Experiment gives Gd2O3 (Ia-3) a volume of 15.70 Å³/atom (diffraction). cubic Gd2O3 was studied in PBE+D3, where its atomic volume equals 16 A^3/atom.
Measurements on Ta (Im-3m) find a longitudinal speed of sound of 4.16 km/s (300 K, Hill average of single-crystal elastic constants), a transverse speed of sound of 2.09 km/s (polycrystal) and a Debye temperature of 231 K (calorimetric, low-temperature limit, normal state). body-centered cubic Ta was studied in rVV10, where its longitudinal velocity of sound equals 4.20 km/s, its transverse speed of sound equals 2.03 km/s and its Debye temperature (Θ_D) equals 255 K.
Within r2SCAN+D4, rock-salt HfC (space group Fm-3m) is found to have an atomic volume of 12 A^3/atom.
As measured, CdF2 (Fm-3m) has a zone-centre TO phonon of 204 cm⁻¹ (fluorite, F1u mode, infrared). fluorite CdF2 was studied in revPBE+D3, where its TO phonon wavenumber at the Brillouin zone centre equals 199 cm-1.